Simulation summary

PBE gives Cd incorporated on the In sublattice (Cd_In) (4-fold site) in In₂NAs (P3m1) (5.56% Cd substitution) a lattice constant a of 3.899 Å, a c-axis length of 6.717 Å, a mean distance between the dopant and the closest atom of 2.194 Å and a volume change per atom of -0.733 %.

PBE predicts that Si incorporated on the Ga sublattice (Si_Ga) (site 2 of 3) in ordered In₀.₅Ga₁.₅O₃ (Cm) (16.7% Si substitution) has a lattice constant a of 12.88 Å, a lattice parameter b of 3.186 Å, a c-axis length of 5.969 Å, an average distance from the dopant site to its 4 nearest neighbors of 1.672 Å and a volume change per atom of 0.823 %.

rev-vdW-DF2 predicts that TiIrBr6 (C2/c) has a lattice constant a of 12.50 Å, a lattice parameter b of 10.93 Å, a c-axis length of 6.349 Å, a crystallographic density Dx of 5.590 g/cm3, an average nearest-neighbor distance of 2.508 Å and a lattice parameter β (conventional cell) of 99.72 °.

PBE gives Hf₂ZrTiSi₄ (Pm) a lattice constant a of 5.219 Å, a lattice parameter b of 3.754 Å and a c-axis length of 6.858 Å.

PBEsol gives a (100) film of Mg5ZnO6 (about 13 Å thick) a lattice constant a of 2.989 Å, a lattice parameter b of 5.970 Å, an average nearest-neighbor distance of 2.098 Å and a vertical height h between the lowest and highest atoms of 10.66 Å.

PBE+D3(BJ) predicts that SbSeI (Pnma) has a lattice constant a of 8.622 Å, a lattice parameter b of 4.110 Å and a c-axis length of 10.41 Å. In the lab, it shows a = 8.708, b = 4.131, c = 10.422 Å (on the paper's own axes).

PBE+D3(BJ) gives Cl incorporated on the S sublattice (Cl_S) (next to 3 In) in InGa₃Se₂S₂ (P3m1) (site fraction 1/8) a lattice constant a of 3.747 Å, a c-axis length of 15.95 Å, an average distance from the dopant site to its 3 nearest neighbors of 2.725 Å and a volume change per atom of 0.271 %.

PBE+D3(BJ) predicts that Sr incorporated on the La sublattice (Sr_La) in 2H-LaBr₂ (site fraction 1/8) has a lattice constant a of 4.102 Å, a c-axis length of 13.63 Å, an average distance from the dopant site to its 6 nearest neighbors of 3.040 Å and a volume change per atom of 0.994 %.

PBE gives ordered Cd₀.₅Zn₀.₅S (P4̄m2) (at a (001) biaxial strain of -1.5%) a lattice constant a of 3.939 Å and a c-axis length of 5.854 Å.

PBE predicts that Rh incorporated on the Ni sublattice (Rh_Ni) (8-fold site) in IrCo₂Ni₃Al₆ (Fmmm) (site fraction 1/6) has a lattice constant a of 5.779 Å, a lattice parameter b of 5.779 Å, a c-axis length of 17.83 Å, an average distance from the dopant site to its 8 nearest neighbors of 2.545 Å and a volume change per atom of 0.794 %.

PBE gives ordered Sn₀.₂Si₀.₈C (R3m) a lattice constant a of 3.194 Å and a c-axis length of 39.42 Å.

PBE+D3(BJ) predicts that InGaSTe (P6̄m2) has a lattice constant a of 3.955 Å, a c-axis length of 16.53 Å, a crystallographic density Dx of 5.104 g/cm3, an average nearest-neighbor distance of 2.616 Å and a mean nearest-neighbour (NN) distance of tellurium for a coordination number of 3 of 2.790 Å.